First-principles data

- trigonal MgZnO2 (space group P3m1), -1% (0001) biaxial strain: HSE06@PBE calculated smallest direct gap 3.476 eV [experimental value: MgZnO2 (alloy, P63mc): band gap = 4.5 eV (film)]
- trigonal MgZn5O6 (space group P-3m1), uniaxial strain ε = -2% along [11-20]: PET-OMAD-S (machine-learned potential) energy relative to the unstrained cell 2.830 meV/atom, uniaxial stress, positive in tension -4.818 GPa
- FeSe, sheet, -1% uniaxial strain along a shortest lattice vector: MACE-MPA-0 (machine-learned potential) (remark: without LO-TO splitting) top optical phonon 279 cm⁻¹
- IrPtGeSi (space group Pm), +1.5% biaxial strain in the (001) plane: LAK density of states within about 0.2 eV of the Fermi level 0.146 states/eV per atom